{"compound": "CaGa2Ni4", "space_group": "No. 136", "system": "compare: mixture", "method": "DFT-PBE", "volume per atom (PBE) [Å³/atom]": 14.51, "ΔEf (PBE) [eV/atom]": -0.359}
{"compound": "BaNa4O3", "space_group": "No. 148", "system": "compare: mixture", "method": "DFT-PBE", "volume per atom (PBE) [Å³/atom]": 16.52, "ΔEf (PBE) [eV/atom]": -1.480}
{"compound": "strontium cyanamide", "space_group": "No. 140", "system": "compare: structure", "method": "DFT-PBE", "volume per atom (PBE) [Å³/atom]": 14.30, "ΔEf (PBE) [eV/atom]": -0.773, "observed": "SrCN2 (R-3m): volume = 17.12 Å³/atom (293 K, diffraction); SrCN2 (phase not stated): formation enthalpy = -72.5 kcal/mol, or -0.786 eV/atom (298 K)"}